Computed values

crystal, symmetry, case, theory, remark, result, lab value
Ag3CuBr8, "R-3m, no. 166", at 1 GPa, PBEsol, -, volume 23.8 Å³ per atom, -
PuGa, "I4/mmm, no. 139", -, TM, doubtful: it includes the strain energy of another functional's geometry, formation energy -0.58 eV per atom, -
GeSnTe2, P4/mmm, -, PBEsol, -, volume 28.3 Å³ per atom, -
cubic double perovskite Ba2FeMoO6, -, -, mBEEF, -, volume 13.2 Å³ per atom, volume = 13.13 Å³/atom (diffraction)
CaIrO3, "P6_322, no. 182", at 6 GPa, LDA, -, density of states within about 0.2 eV of the Fermi level 0.506 states/eV per atom, -
TlPbSbBr6, "P312, no. 149", -, HSE06, -, calculated band gap 2.95 eV, -
NpRh2Ge2, "I4/mmm, no. 139", +1.5% (110) biaxial strain, r2SCAN+SOC, -, net magnetic moment 0.83 μB per atom, -
BaZrPbO5, "C2/c, no. 15", -, HLE17, -, mean electron effective mass 0.49 electron masses, -
Hf10PdPt, "C2/m, no. 12", -, vdW-DF2, -, density of states within about 0.4 eV of the Fermi level 1.250 states/eV per atom, -
ordered SnSe0.75Te0.25, "Pm, no. 6", -, evGW0@r2SCAN, -, calculated smallest direct gap 1.044 eV, -
LaPt2Zn2, "P4/mmm, no. 123", -, optB88-vdW+U, -, volume 20.0 Å³ per atom, -
VWZn, "P3m1, no. 156", -1% (11-20) biaxial strain, BEEF-vdW, -, volume 14.5 Å³ per atom, -